Calculated properties

| Compound | Symmetry | System | measured | Theory | Remark | Result |
|---|---|---|---|---|---|---|
| monoclinic RbHgSbSe3 (001) | P21/c | 12.6 Å thick | - | PBEsol | - | electron affinity 2.97 eV |
| L12 NbRu3 | - | Pb_Nb, 1/8 substitution | - | r2SCAN | - | density of states within about 0.4 eV of the Fermi level 1.091 states/eV per atom |
| orthorhombic CoPt2 (001) | Cmcm | 7.6 Å thick | - | optPBE-vdW | - | net magnetic moment 0.85 μB per atom |
| titanite-type CaAlTaO5 | - | - | a = 6.676, b = 8.955, c = 7.349 Å (powder X-ray diffraction, on the paper's own axes) | r2SCAN | - | lattice constant a 6.728 Å; lattice constant b 8.955 Å; lattice constant c 7.376 Å |
| orthorhombic CsB3H8 | Cmcm | neutral V_B (5-fold site), 72-atom cell, chemical potentials of the pure elements | - | r2SCAN | doubtful: it includes the strain energy of another functional's geometry | formation energy 2.27 eV |
| tetragonal SrNi2Si2N (100) | I4/mmm | 7.6 Å thick | - | r2SCAN | - | surface energy 1.51 J/m² |
| trigonal Ba2SrAg6 | P-31m | neutral H_i, 27-atom cell, chemical potentials of the pure elements | - | r2SCAN+D3(BJ)-ATM+SOC | doubtful: it includes the strain energy of another functional's geometry | formation energy -0.08 eV |
| monoclinic Ti3Si2Ge4 | C2 | - | - | vdW-DF-cx | doubtful: it includes the strain energy of another functional's geometry | energy of mixing from TiSi2 and TiGe2 in the P6222 structure 20.75 meV/atom |